First-principles data

Within PBEsol, orthorhombic Ca3NAs [#62] is found to have a length of lattice vector a of 6.655 Å, a cell length b of 9.451 Å, a unit-cell edge length c of 6.657 Å, a calculated density of 3.318 g cm⁻³ and an avg. NN distance rNN of 2.511 Å. As measured, it has a = 6.725, b = 9.54, c = 6.73 Å (diffraction, on the paper's own axes).
Within PET-OMat-S (machine-learned potential), monoclinic Zr3CN2 [#12] is found to have a formation energy per atom of -1.6 eV/atom.
L12 FeNi3 ((001)-plane biaxial strain: +2%) was studied in PBEsol, where its mean atomic volume equals 11 Å³/atom. Measurements on unstrained FeNi3 (Pm-3m) find a volume of 11.14 Å³/atom (diffraction).
Within PBEsol, Na [Im-3m] is found to have a mean atomic volume of 36 Å³/atom. Experiment gives Na (Im-3m) a volume of 39.49 Å³/atom (293 K, diffraction).